Calculated properties

1. orthorhombic BaGe6 (Cmcm): HSE06 volume 24.0 Å^3/atom [experimental value: volume = 22.73 Å³/atom (293 K, diffraction)]
2. trigonal Hf3B2N (P-3m1): PBEsol+D3(BJ)-ATM volume 12.6 Å^3/atom
3. monoclinic SnIBr2 (C2/m): LDA volume 35.7 Å^3/atom
4. tetragonal Ga2Ir2Fe2VZr (P-4m2): MACE-MPA-0 (machine-learned potential) volume 14.3 Å^3/atom
5. trigonal AlIn3NAs3 (P3m1): GFN1-xTB (tight binding) volume 22.7 Å^3/atom
6. Hf4Pt7Ge6 (Im-3m), at 2.5 GPa: PBEsol volume 16.3 Å^3/atom
7. triclinic C12H4I4O2S4 (P-1), at a pressure of 3 GPa: r2SCAN+D3(BJ) volume 14.7 Å^3/atom [experimental value: C12H4I4O2S4 (P-1) at ambient pressure: volume = 17.76 Å³/atom (300 K, diffraction)]
8. tetragonal NaClF (I4/mmm): HSE06 volume 17.8 Å^3/atom
9. rhombohedral AlAg2NaCl6 (R3): PET-MAD-S 1.6 (machine-learned potential) volume 22.6 Å^3/atom
10. hexagonal GaMnHfC (P-6m2): PBEsol volume 13.2 Å^3/atom
11. tetragonal La5BaSe8 (I-4): r2SCAN+D4 volume 27.5 Å^3/atom
12. Sc4AgGa2In (R-3m), at 4 GPa: r2SCAN volume 19.2 Å^3/atom
13. PdSn4 (Ccce), +2% uniaxial strain along [100]: PET-MAD-S 1.6 (machine-learned potential) volume 24.4 Å^3/atom [experimental value: unstrained PdSn4 (Ccce): volume = 23.55 Å³/atom (diffraction)]
14. CuTi4Al5 (P4/mmm): PET-OMat-S (machine-learned potential) volume 15.6 Å^3/atom
15. tetragonal CoCaGe (P4/nmm), at a pressure of 6 GPa: PBEsol volume 17.0 Å^3/atom
16. monoclinic TiWSr2O6 (C2/m), -2.4% axial strain in the [100] direction: PBEsol volume 12.0 Å^3/atom
17. cubic Ru3V (Pm-3m): OFR2 volume 13.4 Å^3/atom
18. trigonal GeSi5 (P3m1): r2SCAN volume 20.5 Å^3/atom
19. orthorhombic CdSrBa2Te4 (Imma), Imma chemical order, 46% hetero-pairs: PET-OMat-S (machine-learned potential) volume 39.0 Å^3/atom
20. 3R beta-CuCNS: r2SCAN volume 16.9 Å^3/atom [experimental value: CuCNS (Pbca): volume = 16.53 Å³/atom (diffraction)]
21. tetragonal Mg4CdO5 (I4/mmm): MACE-MPA-0 (machine-learned potential) volume 10.7 Å^3/atom
22. tetragonal GaInCo2Ir2Hf2 (P-4m2), under biaxial strain of -2% in the (001) plane: r2SCAN volume 15.2 Å^3/atom
23. monoclinic InCdLiSe3 (Cm), under biaxial strain of +3% in the (010) plane: PBEsol volume 27.5 Å^3/atom
24. cubic Pd3GdB (Pm-3m): PET-OMat-S (machine-learned potential) volume 16.3 Å^3/atom [experimental value: volume = 14.25 Å³/atom (diffraction)]